cubic Laves phase lanthanum dialuminide (space group Fd-3m); DFT-r2SCAN; EPC constant λ: 0.653; electronic mean free path ℓ at 300 K: 4.239 nm
body-centered cubic elemental sodium; DFT-PBEsol; EPC constant λ: 0.182; electronic mean free path ℓ at 300 K: 38.99 nm [measured: electron–phonon coupling constant 0.16 (empirical, from tunnelling, Tc and specific heat)]
hcp zirconium; DFT-r2SCAN (remark: doubtful); EPC constant λ: 0.530 [measured: electron–phonon coupling constant 0.41 (hcp)]
δ-titanium(III) nitride; DFT-r2SCAN; EPC constant λ: 0.760; electronic mean free path ℓ at 300 K: 3.712 nm
β-lithium aluminide (space group Fd-3m); DFT-r2SCAN; EPC constant λ: 0.222; electronic mean free path ℓ at 300 K: 15.59 nm
B2 LaMg (space group Pm-3m); DFT-r2SCAN; EPC constant λ: 0.630; electronic mean free path ℓ at 300 K: 2.915 nm
RuO2 (space group P42/mnm), +1% uniaxial strain along [110], other dimensions held; DFT-PBEsol; EPC constant λ: 1.057; electronic mean free path ℓ at 300 K: 4.247 nm
AlB2-type zirconium boride (space group P6/mmm), +1.6% strain along [11-20], no Poisson relaxation; DFT-PBEsol; EPC constant λ: 0.119; electronic mean free path ℓ at 300 K: 48.22 nm
B2 YZn; DFT-PBEsol; EPC constant λ: 0.781; electronic mean free path ℓ at 300 K: 1.961 nm
fluorite-type LuH2 (space group Fm-3m), at 4 GPa; DFT-PBEsol; EPC constant λ: 0.263; electronic mean free path ℓ at 300 K: 12.30 nm
fluorite-type cobalt disilicide, at 15 GPa; DFT-PBEsol; EPC constant λ: 0.341; electronic mean free path ℓ at 300 K: 12.84 nm
Sr-Na compound SrNa (space group Pm-3m); DFT-PBEsol; EPC constant λ: 0.130; electronic mean free path ℓ at 300 K: 25.97 nm
CsCl-type RuSi (space group Pm-3m); DFT-PBEsol; EPC constant λ: 0.152; electronic mean free path ℓ at 300 K: 42.48 nm
Hf-Mo compound HfMo₂ (space group Fd-3m); DFT-r2SCAN; EPC constant λ: 0.279; electronic mean free path ℓ at 300 K: 10.72 nm
B2 RuZr, at 4 GPa; DFT-r2SCAN; EPC constant λ: 0.160; electronic mean free path ℓ at 300 K: 35.55 nm
Zn-In compound ZnIn₂ (space group Fm-3m), same cell size and shape as AuIn₂; DFT-PBEsol; EPC constant λ: 0.572; electronic mean free path ℓ at 300 K: 10.79 nm
Ca3GeN (space group Pm-3m); DFT-r2SCAN; EPC constant λ: 0.429; electronic mean free path ℓ at 300 K: 3.792 nm
gamma-molybdenum monocarbide, [11-20] axis strained uniaxially by +0.75%; DFT-PBEsol; EPC constant λ: 0.175; electronic mean free path ℓ at 300 K: 22.90 nm [measured: unstrained MoC (phase not stated): electron–phonon coupling constant 0.67]
ZrAl₃ (zirconium trialuminide) (space group Pm-3m), same cell size and shape as ZrIr₃; DFT-PBEsol (remark: doubtful); EPC constant λ: 0.291
Nb3Sb (space group Pm-3n), at 6 GPa; DFT-PBEsol; EPC constant λ: 0.295; electronic mean free path ℓ at 300 K: 6.748 nm [measured: Nb3Sb (Pm-3n) at ambient pressure: electron–phonon coupling constant 0.3 (polycrystal, by McMillan's formula, McMillan equation)]
LiMg (space group Cmme), 2 + 2 superlattice; DFT-r2SCAN; EPC constant λ: 0.296; electronic mean free path ℓ at 300 K: 17.96 nm
A15 PtTi₃; DFT-r2SCAN; EPC constant λ: 0.788; electronic mean free path ℓ at 300 K: 1.521 nm
AuCu3-type In₃Y (space group Pm-3m); DFT-r2SCAN; EPC constant λ: 0.498; electronic mean free path ℓ at 300 K: 9.405 nm
fcc Ca (space group Fm-3m); DFT-r2SCAN (remark: doubtful); EPC constant λ: 0.125
omega-phase titanium, under +1.5% shear between [11-20] and [0001]; DFT-PBEsol; EPC constant λ: 0.474; electronic mean free path ℓ at 300 K: 3.170 nm [measured: unstrained Ti (hcp, P63/mmc): electron–phonon coupling constant 0.38]
CsCl-type AuMg; DFT-PBEsol; EPC constant λ: 0.369; electronic mean free path ℓ at 300 K: 16.54 nm
hexagonal vanadium diboride, under +4.5% shear between [0001] and [11-20]; DFT-r2SCAN; EPC constant λ: 0.329; electronic mean free path ℓ at 300 K: 9.126 nm
Zr2Ni (space group I4/mcm), +2.4% uniaxial strain along [100]; DFT-PBEsol; EPC constant λ: 0.739; electronic mean free path ℓ at 300 K: 2.106 nm
rock-salt hafnium(III) nitride; DFT-r2SCAN; EPC constant λ: 0.970; electronic mean free path ℓ at 300 K: 4.321 nm
fcc platinum; DFT-PBEsol; EPC constant λ: 0.549; electronic mean free path ℓ at 300 K: 5.828 nm [measured: electron–phonon coupling constant 0.6 (empirical, from tunnelling, Tc and specific heat)]
B2 PdCu (space group Pm-3m), +3% biaxial strain in the (110) plane, other dimensions held; DFT-PBEsol; EPC constant λ: 0.138; electronic mean free path ℓ at 300 K: 24.44 nm
rock-salt zirconium(III) nitride, at 16 GPa; DFT-r2SCAN; EPC constant λ: 0.752; electronic mean free path ℓ at 300 K: 5.896 nm [measured: ZrN (Fm-3m) at ambient pressure: electron–phonon coupling constant 0.67]